DFT results

WC run on CdHgSTe [Pmm2] finished: volume = 30 Å³/atom
r2SCAN+rVV10 run on Ge2STeSe2 [No. 8] finished: volume = 30 Å³/atom
hybrid DFT (HSE06) run on Cs2KRhH6 [Fm-3m] (remark: without LO-TO splitting) finished: highest zone-center phonon = 1843 cm-1
PBEsol+SOC run on AsRhF6 [No. 148] finished: theoretical smallest direct gap = 1.375 eV
SOGGA run on chalcopyrite CdGeAs2 (remark: without LO-TO splitting) finished: highest zone-center phonon = 263 cm-1 [observed: highest zone-centre phonon 273.7 cm⁻¹ (room-temperature micro-Raman)]
hybrid DFT (HSE06) run on SnSi5 [No. 119], constrained to the GeSi5 lattice finished: theoretical band gap = 0.6 eV
r2SCAN+D3(BJ) run on Sn2NbS3Se3 [No. 156], pressure: 2 GPa (remark: without LO-TO splitting) finished: highest zone-center phonon = 364 cm-1
r2SCAN+D3(BJ) run on HfSn2S4Se2 [Cm], +2.4% biaxial strain in the (001) plane finished: energy relative to the unstrained cell = 12.02 meV/atom, mean in-plane stress, positive in tension = 3.218 GPa
DFT (r2SCAN) run on ZnTe [No. 160] finished: lowest optical phonon at the zone centre (negative if imaginary) = 30.59 cm⁻¹, mean electronic relative permittivity = 7.693, long-wavelength refractive index (mean over directions) = 2.774 [observed: ZnTe (F-43m): electronic permittivity 7.3 (optical dielectric constant), refractive index 2.79 (at 1000 nm, 298 K)]
hybrid DFT (HSE06) run on Mg6Bi2N [Fm-3m] finished: volume = 21 Å³/atom
DFT (r2SCAN) run on Ga7Sb5As2 [No. 160] finished: volume = 27 Å³/atom
PET-OMat-S (machine-learned potential) run on TaWMoRh [No. 99] finished: formation energy = -0.1 eV/atom
DFT (r2SCAN) run on InGaAl2O6 [No. 148], ε_[0001] = +1%, uniaxial (remark: without LO-TO splitting) finished: highest zone-center phonon = 706 cm-1
MS-PBEl run on NbRuPd [P63/mmc] finished: formation energy = -0.2 eV/atom
HSEsol run on GdPt5Al2 [I4/mmm] finished: theoretical band gap = 0.0 eV
DFT (LDA) run on Y2In3Ga3N8 [No. 156] (remark: doubtful: it includes the strain energy of another functional's geometry) finished: formation energy = -0.7 eV/atom
vdW-DF-C09 run on In2BAl2N5 [No. 160] finished: theoretical band gap = 0.9 eV
AM05 run on PtNi3O6 [R3], +3% biaxial strain in the (0001) plane, other dimensions held finished: largest spin moment on one atom = 1.286 μB
MS1 run on AlBiO3 [C2/m], -1% biaxial strain in the (001) plane finished: volume = 12 Å³/atom
DFT (PBEsol) run on Zr2InS [R3m] finished: formation energy = -1.0 eV/atom
DFT (r2SCAN) run on GeO2 [Fddd] finished: shear modulus (Hill average) = 99.13 GPa, Young's modulus (Hill average) = 255.2 GPa, highest zone-centre vibration of the computed cell = 831.3 cm⁻¹, Poisson's ratio (Hill average) = 0.287, longitudinal speed of sound in a polycrystal = 7.718 km/s, transverse speed of sound in a polycrystal = 4.216 km/s [observed: GeO2 (amorphous): Young's modulus 43.1 GPa, Poisson's ratio 0.192; GeO2 (rutile, P42/mnm): longitudinal speed of sound 8.56 km/s (293 K, Hill average of single-crystal elastic constants, ultrasonic pulse), transverse speed of sound 4.85 km/s (polycrystal); GeO2 (tetragonal, P42/mnm): shear modulus 150 GPa]
HSEsol+SOC run on Fr2ZnF4 [I4/mmm] finished: electron effective mass = 0.35 m_e
DFT (LDA) run on In2GaAsSb2 [Imm2] finished: theoretical band gap = 0.0 eV
DFT (r2SCAN) run on Zr8Pt2AgAu [No. 139], (100) biaxial strain, ε = -0.8% finished: lattice constant c = 22.03 Å, density = 9.635 g/cm³, mean distance to the nearest neighbour = 2.919 Å, shortest distance from Au to its first shell of neighbours = 2.974 Å, longest distance from Au to its first shell of neighbours = 3.339 Å, strain normal to the (100) plane = 0.877 %
PBEsol+U run on TiVSn2O8 [No. 71] (remark: doubtful: it includes the strain energy of another functional's geometry) finished: energy of mixing from VSnO4 and TiSnO4 in the Cmmm structure = 5.710 meV/atom
DFT (PBEsol) run on Pb3Ga3Ge2SbO14 [No. 150] finished: formation energy = -1.7 eV/atom
PET-MAD-S 1.6 (machine-learned potential) run on MgHg4Se5 [No. 160] finished: volume = 29 Å³/atom
DFT (r2SCAN) run on defect stannite ZnGa2Se4 [I-42m] finished: density = 5.138 g/cm³, mean distance to the nearest neighbour = 2.433 Å, lattice constant a = 5.463 Å, lattice constant c = 11.28 Å, mean distance from the Ga site to its 4 nearest neighbours = 2.429 Å [observed: ZnGa2Se4 (phase not stated): density 5.21 g/cm³ (defect chalcopyrite structure uncertain)]
r2SCAN+rVV10 run on Na2AgCl3 [No. 71] finished: theoretical smallest direct gap = 3.603 eV
B1WC run on MgAg2SiTe4 [No. 121], (100) biaxial strain, ε = -2% finished: theoretical band gap = 1.4 eV
MS0 run on hexagonal VSi2, (11-20) biaxial strain, ε = +1% finished: volume = 13 Å³/atom [observed: unstrained VSi2 (P6422): volume 12.82 Å³/atom (diffraction)]
HISS run on Na2ZnSnSTe3 [No. 8], constrained to the Ag2ZnSnSTe3 lattice finished: theoretical band gap = 1.6 eV